First-principles data

IrCo3Se8 [C2/m] / r2SCAN+rVV10 / optical dielectric constant (real part, 633 nm) 2.7 / imaginary part of the relative permittivity at 633 nm 16
Rb2PtClF3 [Amm2] / hybrid DFT (HSE06) / calculated bandgap 3.84 eV
GaIn3K2Br6 [C2/m] / hybrid DFT (HSE06) / calculated bandgap 2.62 eV
Zn2Ni6CN [P4/mmm] / DFT (r2SCAN) / absorptive part of the interband relative permittivity at 3 eV 6.1 / absorptive part of the interband relative permittivity at 5 eV 9.8
C9H14BrCl3 [P-1] / r2SCAN+rVV10 / bromine electric field gradient (V_zz) 65.8 ×10²¹ V/m² / Br quadrupolar asymmetry parameter η_Q 0.01 / Br NQCC (absolute value) 491 MHz / highest ν_NQR(Br) 245 MHz
LiRh3Si2 [P-3m1] / DFT (r2SCAN) / absorptive part of the interband relative permittivity at 3 eV 15 / absorptive part of the interband relative permittivity at 5 eV 7.9
Pr2SbO5F [P21/c] / DFT (r2SCAN) / compression modulus 154 GPa
lanthana [R-3c] / DFT (r2SCAN) / V/N 17.6 Å^3/atom; vs measured: La2O3 (Ia-3): volume 18.62 Å³/atom (diffraction)
MoW6Ta5 [Immm] / DFT (r2SCAN) / average Bader charge of Ta 0.70 e / average Bader charge of W -0.59 e / average Bader charge of Mo 0.06 e
SrTe2 [I4/mcm] / r2SCAN+rVV10 / electron DOS effective mass 2.1 m0 / conduction-band effective DOS at 300 K 7.4e+19 cm⁻³ / energy separation to the next conduction band 0.52 eV / m_h 0.37 m0 / valence-band density-of-states effective mass 0.47 m0 / effective density of states in the valence band at 300 K 8.1e+18 cm⁻³
GdYP2O8 [I-4m2] / r2SCAN shifted to the HSE06 gap / direct absorption edge (α = 1 μm⁻¹) 7.90 eV / calculated excess of the optical onset over the energy gap 0.15 eV / direct absorption edge (α = 10 μm⁻¹) 9.35 eV / direct contribution to the absorption coefficient at 589 nm 0.00 per μm / ideal solar conversion efficiency of a 0.5 micron thick PV cell without phonon-assisted absorption 0.0 %
VBiS2 [P-1] / DFT (r2SCAN) / fractional change in magnetic moment per fractional change in volume 0.67 / bulk modulus B 59.0 GPa
VMnNaSe3 [P21/m] / r2SCAN shifted to the HSE06 gap / real part of the refractive index for E ∥ a at 589 nm 2.75 / n(589 nm, E ⊥ ab) 2.91 / n (E ∥ b, λ = 589 nm) 3.13
PtIr2Rh6 [C2/m] / DFT (r2SCAN) / elastic constant C44 202 GPa / elastic constant C55 154 GPa / elastic constant C66 209 GPa / elastic constant C15 32.1 GPa / elastic constant C25 -0.9 GPa / elastic constant C35 -32.6 GPa
Mg2VCl6 [C2/m] / r2SCAN+U+rVV10 / V NQCC (absolute value) 0.293 MHz / highest ν_NQR(V) 0.063 MHz
InSc2S4 [Fd-3m] / DFT (r2SCAN) / occupation n_3d per Sc atom 1.6 / occupation n_5s per In atom 1.2 / indium 5s band centre (filled states only, Fermi level at zero) -6.70 eV / occupation n_5p per In atom 1.4 / occupation n_3p per S atom 4.8 / sulfur 3p band centre (filled states only, Fermi level at zero) -4.48 eV